Calculated properties

Crystal  Space group  Case  Functional  Remark  Result  experiment
CsKRuI6  F-43m  1 + 1 superlattice  GGA-PBEsol  -  ρ_calc 5.089 g/cm³; mean distance to the closest neighbouring atom 2.951 Å; lattice parameter a 11.05 Å; average distance from K to its 12 nearest neighbors 3.909 Å; average distance from Cs to its 12 nearest neighbors 3.909 Å  -
Cu3AsSe2S2  Cmm2, #35  1:1 superlattice  GGA-PBEsol  -  volume per atom 20 Å3/atom  -
SrLi2O2  I41/amd, #141  -  GGA-PBEsol  -  volume per atom 13 Å3/atom  -
chalcopyrite ZnSnAs2  -  -  mBEEF  doubtful: it includes the strain energy of another functional's geometry  heat of formation -0.2 eV/atom  formation enthalpy -58.6 kJ/mol
Mo4Co2CuNi  Pmm2  1 + 1 superlattice  AM05  doubtful: it includes the strain energy of another functional's geometry  heat of formation 0.0 eV/atom  -
KNbO3  Pm-3m, #221  -  RPA@r2SCAN  -  heat of formation -2.7 eV/atom  KNbO3 (orthorhombic perovskite, Amm2): formation enthalpy -1336 kJ/mol (powder, 298 K, oxide melt solution calorimetry with thermochemical cycle)
Ti2CuZn3  R-3m  -  PET-OMat-S (machine-learned potential)  -  volume per atom 15 Å3/atom  -
Ti2SnP  P63/mmc, #194  -  r²SCAN  -  heat of formation -0.9 eV/atom  -
MoPd2  I4/mmm, #139  -  AM05  -  mean density of states in a window of roughly ±0.4 eV centred on EF 0.765 states/eV per atom  -
CsRbC2N2  Pm  1 + 1 superlattice  mTASK  -  onset of the high-absorption region (α ≥ 10/μm) 8.107 eV; reflectance at 589 nm 3.713 %; 589 nm refractive index 1.477; k (589 nm) 0.000; 193 nm refractive index 1.612; k (193 nm) 0.000  -
Ta6WIr5  Cmmm, #65  -  r²SCAN  -  heat of formation -0.4 eV/atom  -
LaRh2Si2N  I4/mmm, #139  -  r²SCAN  -  volume per atom 16 Å3/atom  -
Pd3CuAgSb  Pmma, #51  2:2 superlattice  GGA-PBEsol  -  ΘD (elastic) 274.7 K  -
Hg3ZnSeSTe2  P3m1, #156  2:2 superlattice  MACE-MPA-0+D3(BJ) (machine-learned potential)  -  volume per atom 30 Å3/atom  -
Mn2NiPdAl4  Pmmm, #47  1:1 superlattice  LDA  -  net magnetic moment μ 0.5 μ_B/atom  -
LaPt4  I4/mmm, #139  -  optPBE-vdW  -  reflectance at 589 nm 55.30 %; 589 nm refractive index 3.477; k (589 nm) 3.327; 193 nm refractive index 1.222; k (193 nm) 1.902  -
PtMg3  Pm-3m, #221  -  r²SCAN  doubtful  k (589 nm) 4.268  -
CaMgPN3  Cm, #8  1:1 superlattice  r2SCAN+rVV10  -  onset of the high-absorption region (α ≥ 10/μm) 4.538 eV; reflectance at 589 nm 13.25 %; 589 nm refractive index 2.145; k (589 nm) 0.000; 193 nm refractive index 2.505; k (193 nm) 0.886  -
TlRbLi2TeSe  Pmm2, #25  3:3 superlattice  MACE-MPA-0 (machine-learned potential)  -  heat of formation -0.9 eV/atom  -
ordered Ti3Te0.5S0.5  C2/m, #12  2:2 superlattice  HSE  -  calculated band-gap energy 0.0 eV  -
Hf3Nb3Sn2  R-3, #148  2:2 superlattice  GGA-PBEsol  -  calculated band-gap energy 0.0 eV  -
CrMoP2  P-6m2, #187  4:4 superlattice  r²SCAN  -  mean density of states in a window of roughly ±0.4 eV centred on EF 0.488 states/eV per atom  -
Ti2Zn3Rh3  R-3m  1 + 1 superlattice  GGA-PBEsol  -  volume per atom 14 Å3/atom  -
V6GaNi  P-4m2, #115  2:2 superlattice  MS-B86bl  -  mean density of states in a window of roughly ±0.4 eV centred on EF 1.212 states/eV per atom  -
Nb2Mo5W5  P2/m  1 + 1 superlattice  r2SCAN+SOC  -  mean density of states in a window of roughly ±0.4 eV centred on EF 0.444 states/eV per atom  -
MnP-type NiSi  Pnma, #62  -  SOGGA  -  mean density of states in a window of roughly ±0.4 eV centred on EF 0.262 states/eV per atom  -
purple plague (AuAl2)  Fm-3m  -  SevenNet-0 (machine-learned potential)  -  heat of formation -0.4 eV/atom  formation enthalpy -30.2 kcal/mol (298 K)
NbSeSH  R3m, #160  1:1 superlattice  SevenNet-0+D3(BJ) (machine-learned potential)  -  elastic stiffness c44 6.22 GPa; Γ-point frequency of the computational cell's topmost phonon branch 1058 cm⁻¹; Poisson's ratio from the Hill-averaged bulk and shear moduli 0.374  -
Ti2Cu3Ag3  Pmm2, #25  1:1 superlattice  PET-MAD-S 1.6 (machine-learned potential)  -  volume per atom 15 Å3/atom  -
Rb2Al2BiAsH2  Pc, #7  2:2 superlattice  HSE  -  ρ_calc 4.061 g/cm³; mean distance to the closest neighbouring atom 2.181 Å; lattice parameter a 7.016 Å; lattice constant b 8.590 Å; cell length c 7.398 Å; cell angle beta (conventional cell) 110.4 deg  -
Po2Bi2S  -  sheet, two layers, parallel, Po over S  r2SCAN+D3(BJ)  -  calculated band-gap energy 0.6 eV  -
AgHfZrPd  P4mm, #99  -  PET-MAD-S 1.6 (machine-learned potential)  -  heat of formation -0.4 eV/atom  -